the tantalum vanadium oxide TaV₃O₈ in Cmmm, No. 65 was studied in PET-OMat-S (machine-learned potential) (remark: without LO-TO splitting), where its highest zone-center phonon equals 817 cm⁻¹.

Within r²SCAN, ordered Cd₀.₅Zn₀.₅S₀.₅Se₀.₅ in P3m1, No. 156 is found to have a calculated band gap of 1.29 eV. When Cd0.5Zn0.5S0.5Se0.5 (wurtzite, P63mc) is measured, the band gap is 2.43 eV (film, 300 K, optical transmission).

ordered ZrSi₀.₅Ge₀.₅ in Pmmm, No. 47 was studied in r²SCAN, where its density of states at the Fermi level equals 0.357 states/eV per atom.

the cesium rubidium tin iodide CsRbSnI₆ in F-43m, No. 216 was studied in PET-OMat-S (machine-learned potential), where its volume equals 47.7 Å³ per atom.

FeCr₂Ge₂O₈ in P2₁/c, No. 14 was studied in PBE+U, where its magnetic moment equals 0.15 μB per atom.

intermetallic MnFeCoNi₅ in Pmm2, No. 25 (+1.2% biaxial strain in the (001) plane) was studied in PET-OMat-S (machine-learned potential), where its volume equals 11.2 Å³ per atom.

Within r²SCAN, intermetallic PdSn in P6₃/mmc, No. 194 (remark: without LO-TO splitting) is found to have a highest zone-center phonon of 212 cm⁻¹.

Within HSE, ordered TiNCl₀.₅Br₀.₅ in Pmm2, No. 25 (-1.5% biaxial strain in the (001) plane) is found to have a calculated smallest direct gap of 1.627 eV.

A 2D slab of ZrNBr (+2% biaxial strain in its plane) was studied in r2SCAN+rVV10, where its ionization energy equals 6.76 eV.

Within HSE06@PBE, WSeTe in P6₃mc, No. 186 (-1% uniaxial strain along [11-20]) is found to have a calculated band gap of 1.05 eV.

Within PBE+D3(BJ), the molybdenum rhenium selenide MoReSe₄ in P-6m2, No. 187 (at 3 GPa) is found to have a volume of 18.4 Å³ per atom.

ZrWMo₂Se₂Te₆ in Pm, No. 6 (at 4 GPa) was studied in DFT-LDA, where its density of states within about 0.4 eV of the Fermi level equals 0.428 states/eV per atom.